| Crystal | Space group | System | experimental value | Method | Remark | Result |
|---|---|---|---|---|---|---|
| WSeTe | P6_3mc, #186 | - | - | rVV10 | - | volume per atom 23.8 Å³ per atom |
| SnPt2Te6 | P-3m1 | -2.4% uniaxial strain along [0001] | - | PBE+D3(BJ) | - | lattice constant a 4.115 Å; unit-cell parameter c 15.79 Å; mass density 9.145 g/cm^3; mean nearest-neighbour (NN) spacing 2.804 Å; shortest Te–neighbor distance in the first coordination shell 2.708 Å; first-shell Te bond distance (max.) 3.304 Å |
| Mn2AuZn | P4/mmm, #123 | ε = -2.25% along [001], all other strain components zero | - | PBE | - | mean nearest-neighbour (NN) spacing 2.672 Å; shortest Mn–neighbor distance in the first coordination shell 2.654 Å; first-shell Mn bond distance (max.) 3.230 Å |
| TlInSSe | P4/mmm | - | - | PET-OMAD-S (machine-learned potential) | - | bulk modulus K 57 GPa |
| GdTiO2S | P4/mmm | - | - | PBE | - | calculated E_gap 0.00 eV |
| delafossite copper tantalum nitride | - | (0001) biaxial strain, ε = +2.4% | unstrained CuTaN2 (R-3m): a = 3.136, c = 17.438 Å (293 K, diffraction) | r2SCAN | - | lattice constant a 3.218 Å; unit-cell parameter c 17.22 Å; mass density 8.790 g/cm^3; mean nearest-neighbour (NN) spacing 1.916 Å; shortest N–neighbor distance in the first coordination shell 1.848 Å; first-shell N bond distance (max.) 1.848 Å |
| Pb2SnTiO6 | Pmm2, #25 | - | - | SevenNet-l3i5+D3(BJ) (machine-learned potential) | - | lowest optical-branch frequency at the BZ center (negative for an imaginary mode) -59.17 cm^-1 |
| RuCoNiSi6 | P3m1, #156 | - | - | PW91 | - | volume per atom 13.9 Å³ per atom |
| ordered W0.75Mo0.25S2 | P-6m2, #187 | - | - | PBE+D3(BJ) | without LO-TO splitting | top zone-centre optical mode 467 cm^-1 |
| bismuth telluride | R-3m, #166 | (0001) in-plane biaxial strain of +2.4%, no out-of-plane cell relaxation | - | GFN1-xTB (tight binding) | - | strain energy 12.70 meV/atom; average of the two in-plane principal stresses (tension taken as positive) 2.529 GPa |
| La2PtZnGe2 | P-6m2 | - | - | PBEsol | - | volume per atom 22.6 Å³ per atom |
| ordered Ta0.5Nb0.5N | Pm, #6 | - | - | PET-OMat-S (machine-learned potential) | - | bulk modulus K 292 GPa |
| YAlN2 | R3m, #160 | - | - | PBE | without LO-TO splitting | top zone-centre optical mode 691 cm^-1 |
| ordered Sc0.75Al0.25N | P-43m, #215 | uniaxially strained by +0.75% along [110] | - | GW (G0W0 from PBE) | - | calculated smallest direct gap 3.478 eV |
| tantalum phosphide | Fm-3m, #225 | - | - | PET-OMat-S (machine-learned potential) | - | shear modulus (VRH average) 72.93 GPa; isotropic Young's modulus in the Voigt–Reuss–Hill (VRH) scheme 192.8 GPa; E − E(WC-type) 514.0 meV/atom; Poisson's ratio (Hill) 0.322; polycrystalline longitudinal sound velocity 5.049 km s⁻¹; isotropic aggregate VS 2.589 km s⁻¹ |
| cubic Li3Bi | Fm-3m | - | - | PBE | - | shear modulus (VRH average) 21.23 GPa; isotropic Young's modulus in the Voigt–Reuss–Hill (VRH) scheme 50.95 GPa; single-crystal elastic constant C11 38.72 GPa; single-crystal elastic constant C12 23.14 GPa; single-crystal elastic constant C44 40.39 GPa |